We ran LAK on MgNb2Se6 (P42/mnm, no. 136) and found that its electronic DOS in a window of about ±0.4 eV centered on the Fermi energy is 0.249 states/eV per atom.
We ran TPSS on pyrite-type PdSe2 and found that its electronic DOS in a window of about ±0.4 eV centered on the Fermi energy is 0.586 states/eV per atom.
When 1T-LiTiS2 (P-3m1) is calculated with DFT (LDA), the electronic DOS in a window of about ±0.4 eV centered on the Fermi energy is 0.458 states/eV per atom.
When CrN (I4/mmm, no. 139) (-2.4% biaxial strain in the (001) plane) is calculated with DFT-PBE, the electronic DOS in a window of about ±0.4 eV centered on the Fermi energy is 0.563 states/eV per atom, the largest local spin magnetic moment μ_spin is 2.286 Bohr magnetons, the ΔE vs. the undeformed cell is 23.50 meV atom⁻¹ and the half-trace of the in-plane stress tensor (compression negative) is -17.76 GPa. Measurements on unstrained CrN (orthorhombic antiferromagnetic, Pnma) find an ordered moment of 2.36 μB (for Cr, neutron diffraction).